Crystal & Space group & System & Method & Remark & Result & lab value \\
\hline
MgZnSe2 & R3m, no. 160 & - & DFT (PBE) & - & ΔE_f -1.0 eV per atom & - \\
Ni3S4 & I41/amd & - & DFT (PBEsol) & - & density of states N(E) averaged over approximately E_F ± 0.4 eV 0.608 states/eV per atom & - \\
In2Al3Sb5 & R3m, no. 160 & (11-20)-oriented surface, 6.8 Å thick layer & DFT (PBE) & - & ⟨d_NN⟩ 2.721 Å; separation of the film's two opposite outermost atomic planes 5.272 Å; minimum nearest-neighbour distance 2.669 Å & - \\
Li2PNbS6 & R3, no. 146 & - & DFT (PBE) & - & cell volume per atom 22 Å³/atom & - \\
YAlO3 & R-3c, no. 167 & (11-20)-oriented surface, 8.0 Å thick layer & PBE0@PBE & - & ionisation energy 8.0 eV & - \\
CuTaS3 & Pnma & Nb substituting for Ta, 1 in 8 & r2SCAN meta-GGA & - & substitutional energy 0.1 eV & - \\
4H-NbSe2 & P-6m2, no. 187 & 2D form, layer count 4 & r2SCAN meta-GGA & doubtful: the result may have an error that comes from the set-up or the analysis & WF 5.7 eV & NbSe2 (P63/mmc): work function = 5.9 eV \\
cubic ZnS & - & point defect In(Zn), on 1 of 16 sublattice sites & r²SCAN+rVV10 & - & net spin magnetization integrated over the cell 0.926 Bohr magnetons; largest local spin magnetic moment μ_spin 0.246 Bohr magnetons & - \\
NiAs-type VP & - & (10-10)-oriented surface, 5.3 Å thick layer & WC & doubtful: it includes the strain energy of another functional's geometry & surface energy per unit area 1.8 J/m² & - \\
NaCuO2 & C2/m & (100) surface, 11.5 Å film & PBE+U & - & electron affinity χ 5.1 eV & - \\
InGa2Sb3 & Imm2, no. 44 & (1 0 0)-oriented surface, 8.8 Å thick layer & HSE06 hybrid DFT & - & electron affinity χ 3.7 eV & - \\
α-MgCl2 & R-3m, no. 166 & - & r²SCAN+D4 & doubtful: it includes the strain energy of another functional's geometry & ΔE_f -2.2 eV per atom & formation enthalpy = -641.32 kJ/mol (298.15 K) \\
alpha-cristobalite SiO2 & - & (0 0 1)-oriented surface, 8.8 Å thick layer & DFT (PBE) & - & surface energy per unit area 1.9 J/m² & SiO2 (amorphous): mean surface energy = 0.26 J/m² (296 K, total surface energy (enthalpy), heat of solution) \\
AcH2 & Fm-3m & (111) surface, 16.9 Å film & MACE-MPA-0 (machine-learned potential) & - & surface energy per unit area 0.5 J/m² & - \\
WMo3Se8 & P-6m2, no. 187 & point defect V(Se)[0] (site 4 of 4), 48 atoms per supercell & PBE+D3(BJ) & - & calculated largest gap near E_F 0.262 eV; calculated energy gap between occupied and unoccupied states 0.262 eV & - \\
BN & P-6m2, no. 187 & 2D form, 1 monolayer & rVV10 & - & cleaving energy 0.4 J/m² & - \\
simple cubic Ge & Pm-3m, no. 221 & point defect O(i)[0], 32-atom simulation cell, with respect to the elemental phases & DFT (PBE) & doubtful & defect formation enthalpy ΔH_f 0.6 eV & - \\
MgB2TiO6 & R-3 & Bi substituting for Ti, 1 in 4 & DFT (PBEsol) & - & net spin magnetization integrated over the cell 1 Bohr magnetons; largest local spin magnetic moment μ_spin 0.194 Bohr magnetons & - \\
WCrSi4 & C2/m, no. 12 & (0 1 0)-oriented surface, 9.4 Å thick layer & r2SCAN meta-GGA & doubtful & calculated band gap E_g 0.0 eV & - \\
RbKH2 & R-3m, no. 166 & (11-20)-oriented surface, 4.1 Å thick layer & HSE06+D3(BJ) & - & calculated min. direct gap 3.288 eV & - \\
CdInAlO4 & R3m, no. 160 & - & DFT (PBEsol) & - & cell volume per atom 12 Å³/atom & - \\
InS & P-6m2, no. 187 & 2D form, 1 monolayer & PET-MAD-S 1.6+D3(BJ) (machine-learned potential) & - & ΔE_f -0.7 eV per atom & - \\
Ga3AlO6 & R3, no. 146 & point defect Hg(Ga) (site 1 of 3), on 1 of 12 sublattice sites & DFT (PBEsol) & - & net spin magnetization integrated over the cell 1 Bohr magnetons; largest local spin magnetic moment μ_spin 0.176 Bohr magnetons & - \\
PdNiIn3 & P3m1 & (11-20) surface, 6.7 Å film & r2SCAN meta-GGA & doubtful: it includes the strain energy of another functional's geometry & surface energy per unit area 1.0 J/m² & - \\